Computed values

Au7AgCuSn3 (space group #44) (-1.2% [010] uniaxial strain) was studied in DFT (r2SCAN), where its lattice parameter a equals 4.215 Å, its lattice parameter b equals 4.185 Å, its lattice constant c equals 25.09 Å, its density equals 14.30 g cm⁻³, its average nearest-neighbor distance equals 2.918 Å and its min. Cu–1NN distance equals 2.855 Å. InAl4P2As3 (space group #119) was studied in DFT (r2SCAN), where its lattice parameter a equals 4.012 Å, its lattice constant c equals 28.45 Å, its density equals 3.695 g cm⁻³ and its average nearest-neighbor distance equals 2.437 Å. C2H8N4O3 (space group #14) (under 2 GPa pressure) was studied in r2SCAN+D3(BJ), where its lattice parameter a equals 8.709 Å, its lattice parameter b equals 4.847 Å, its lattice constant c equals 12.36 Å, its density equals 1.732 g cm⁻³, its average nearest-neighbor distance equals 1.074 Å and its min. H–1NN distance equals 0.980 Å. C8H7SbTe2 (space group #4) (biaxially strained by -0.5% in the (001) plane) was studied in r2SCAN+D3(BJ), where its lattice parameter a equals 3.776 Å, its lattice parameter b equals 11.19 Å, its lattice constant c equals 11.92 Å, its density equals 3.191 g cm⁻³, its average nearest-neighbor distance equals 1.313 Å and its min. Sb–1NN distance equals 1.777 Å. As measured, H4FeO2Cl2 (C2/m) has a = 7.352, b = 8.561, c = 3.637 Å (298 K, X-ray powder diffraction, on the paper's own axes). As measured, unstrained H4FeO2Cl2 (C2/m) has a density of 2.358 g/cm³. Within DFT (r2SCAN), rokühnite (H4FeO2Cl2) (+1.5% [001] uniaxial strain) is found to have a lattice parameter a of 7.186 Å, a lattice parameter b of 8.611 Å, a lattice constant c of 3.639 Å, a density of 2.424 g cm⁻³, an average nearest-neighbor distance of 1.374 Å and a min. Fe–1NN distance of 2.067 Å. Within DFT (r2SCAN), SnGe4S2Te3 (space group #107) is found to have a lattice parameter a of 4.170 Å, a lattice constant c of 30.14 Å, a density of 5.426 g cm⁻³ and an average nearest-neighbor distance of 2.653 Å. MnPtNiGa (space group F-43m) (at 12 GPa) was studied in DFT (PBEsol), where its lattice parameter a equals 5.843 Å, its density equals 12.60 g cm⁻³, its average nearest-neighbor distance equals 2.530 Å, its min. Ni–1NN distance equals 2.530 Å, its largest Ni–ligand distance in the first coordination shell equals 2.530 Å and its volume strain ε_V equals -5.378 %. Within hybrid DFT (HSE06), Ba4PBiO (space group I4mm) is found to have a lattice parameter a of 5.165 Å, a lattice constant c of 18.33 Å, a density of 5.468 g cm⁻³ and an average nearest-neighbor distance of 2.893 Å. Within DFT (PBEsol), MgInSnBi (space group #99) is found to have a lattice parameter a of 3.328 Å, a lattice constant c of 9.449 Å, a density of 7.405 g cm⁻³ and an average nearest-neighbor distance of 3.215 Å. CaZrPb2O6 (space group #216) was studied in hybrid DFT (HSE06), where its lattice parameter a equals 8.318 Å, its density equals 7.405 g cm⁻³ and its average nearest-neighbor distance equals 2.236 Å. Within DFT (PBEsol), TiMnCoPt (space group #47) is found to have a lattice parameter a of 3.585 Å, a lattice parameter b of 3.778 Å, a lattice constant c of 3.848 Å, a density of 11.37 g cm⁻³ and an average nearest-neighbor distance of 2.604 Å. Within DFT (r2SCAN), Ti3MoN4 (space group #166) (biaxially strained by +2% in the (0001) plane) is found to have a lattice parameter a of 3.055 Å, a lattice constant c of 29.32 Å, a density of 6.216 g cm⁻³, an average nearest-neighbor distance of 2.132 Å, a min. Ti–1NN distance of 2.115 Å and a largest Ti–ligand distance in the first coordination shell of 2.145 Å. Within hybrid DFT (HSE06), Ba2Sc2O5 (space group P4/mmm) (at 20 GPa) is found to have a lattice parameter a of 4.008 Å, a lattice constant c of 7.678 Å, a density of 5.986 g cm⁻³, an average nearest-neighbor distance of 2.137 Å and a ⟨d⟩ from the Sc site to its 5 NNs of 1.998 Å. Within DFT (r2SCAN), Zr2Ge (space group #129) is found to have a lattice parameter a of 3.954 Å, a lattice constant c of 7.736 Å, a density of 7.003 g cm⁻³ and an average nearest-neighbor distance of 2.804 Å. Measurements on unstrained Ti2GaC (MAX phase, P63/mmc) find a = 3.07, c = 13.52 Å. MAX-phase Ti2GaC (biaxially strained by +3% in the (11-20) plane) was studied in DFT (r2SCAN), where its lattice parameter a equals 3.132 Å, its lattice constant c equals 13.76 Å, its density equals 5.147 g cm⁻³, its average nearest-neighbor distance equals 2.311 Å, its min. C–1NN distance equals 2.115 Å and its largest C–ligand distance in the first coordination shell equals 2.158 Å. Ta6CrOsRu4 (space group Immm) (at 1.5 GPa) was studied in DFT (r2SCAN), where its lattice parameter a equals 4.382 Å, its lattice parameter b equals 6.406 Å, its lattice constant c equals 13.21 Å, its density equals 15.51 g cm⁻³, its average nearest-neighbor distance equals 2.685 Å and its min. Ru–1NN distance equals 2.692 Å.